Computed values

Within r²SCAN+rVV10, Al substituting for Ni in K2PdNiH6 (space group P-3m1) (1 in 6) (remark: doubtful) is found to have a total spin moment per cell of 0.865 Bohr magnetons and a maximum local spin moment of 0.222 Bohr magnetons.
the Ru4CoAl5(110) surface (space group P4/mmm) (8.3 Å film) was studied in N12, where its average DOS within approximately ±0.2 eV of the Fermi level equals 0.964 states/eV per atom.
the Pt2AuTe3(0001) surface (space group P-3m1) (15.3 Å film) was studied in SOGGA, where its average DOS within approximately ±0.2 eV of the Fermi level equals 0.342 states/eV per atom.
LaY2ScO6 (space group Cm) was studied in r²SCAN+D3(BJ), where its hole effective mass (harmonic mean over directions) equals 1.170 m0.
the NaAgC2(110) surface (space group P4/mmm) (7.9 Å film) was studied in HSE, where its surface energy γ equals 0.15 J/m^2.
The (100) surface of Ni3Ge (space group I4/mmm) (9.0 Å film) was studied in GGA-PBEsol, where its work function equals 4.86 eV.
Li(V) in C15 TaV2 (space group Fd-3m) (1 in 16) was studied in GGA-PBEsol, where its average DOS within approximately ±0.4 eV of the Fermi level equals 1.067 states/eV per atom.
Within r²SCAN+D3(BJ)-ATM, the Mg4Pd2Ag3(10-10) surface (space group P-3m1) (15.6 Å film) is found to have an average DOS within approximately ±0.2 eV of the Fermi level of 0.361 states/eV per atom.
Within mBEEF, Hf(Ca) in alpha-ThSi2-type calcium disilicide (1 in 10) is found to have an average DOS within approximately ±0.4 eV of the Fermi level of 0.256 states/eV per atom.
Pd3Cu3Au2 (space group Cmmm) was studied in EAM (force field) (remark: doubtful: the cell and its end members may not have kept one structure), where its mixing enthalpy with respect to Cmmm Pd3Cu5 and Cmmm Pd3Au5 equals -56.51 meV/atom.
the IrCo4Ag3(11-20) surface (space group P3m1) (5.3 Å film) was studied in BLYP, where its average DOS within approximately ±0.2 eV of the Fermi level equals 0.909 states/eV per atom, its spin polarization ratio near the Fermi energy equals -41.38 % and its maximum local spin moment equals 1.885 Bohr magnetons.
Within HSE, Rh substituting for Mg in MgGeP2 (space group I-42d) (25% Rh) is found to have a computed maximum gap around the Fermi energy of 0.293 eV and a computed energy gap between occupied and unoccupied states of 0.000 eV. Experiment gives undoped MgGeP2 (sphalerite, F-43m) a band gap of 2.0 eV.
Within r²SCAN, the (11-20) surface of CsRhSe2 (space group R3m) (5.8 Å film) is found to have a conduction band minimum below the vacuum level of 3.00 eV.
Within HSE, neutral v(In) in HfPd6In (space group P4/mmm) (32-atom cell) is found to have an average DOS within approximately ±0.4 eV of the Fermi level of 0.377 states/eV per atom.
silver selenate (space group Fddd) was studied in MACE-MPA-0 (machine-learned potential) (remark: doubtful: it relaxed to a cell whose proportions differ from the given one's by over 8%), where its ΔH_f equals -0.61 eV/atom. Experiment gives Ag2SeO4 (Fddd) a formation enthalpy of -420.5 kJ/mol (compiled standard enthalpy of formation).
Within LDA (VWN), AlB2-type vanadium diboride (space group P6/mmm) is found to have an average DOS within approximately ±0.4 eV of the Fermi level of 0.401 states/eV per atom.
Within r²SCAN, the Hf3Au2CuAl3(10-10) surface (space group P-62m) (17.5 Å film) is found to have a work function of 4.09 eV.
A neutral Au vacancy (next to 12 Au, 1 Cu and 1 Sr) in SrAu11Cu (space group P-1) (26-atom cell) was studied in HISS (remark: doubtful), where its average DOS within approximately ±0.4 eV of the Fermi level equals 0.192 states/eV per atom.
Within HSE, a (110) slab of Au8Sb (about 13 Å thick, with Cu for the outermost Au) is found to have a work function of 4.11 eV.
As(S) (4-fold site) in MgMnBi2S4Br2 (space group C2/m) (1 in 12) was studied in GGA-PBEsol (remark: not the ground state), where its total spin moment per cell equals 14 Bohr magnetons and its maximum local spin moment equals 4.207 Bohr magnetons.
the Ca4BiTe2I(100) surface (space group I4/mmm) (9.5 Å film) was studied in HSE, where its surface energy γ equals 0.31 J/m^2.
Within GGA-PBEsol, the Ba2YO3F(100) surface (space group P4/nmm) (6.5 Å film) is found to have an IP of 3.52 eV.
the RhIn4(001) surface (space group P4/mmm) (12.0 Å film) was studied in LDA (remark: doubtful: it includes the strain energy of another functional's geometry), where its surface energy γ equals 0.71 J/m^2.
B substituting for Ga (site 4 of 5) in Ga5Al3N8 (space group R3m) (5% B) was studied in HSE, where its lattice parameter a equals 3.127 angstrom, its unit cell dimension c equals 61.26 angstrom, its average distance from the impurity site to the 4 nearest atoms equals 1.677 angstrom and its relative change in volume per atom equals -1.818 %.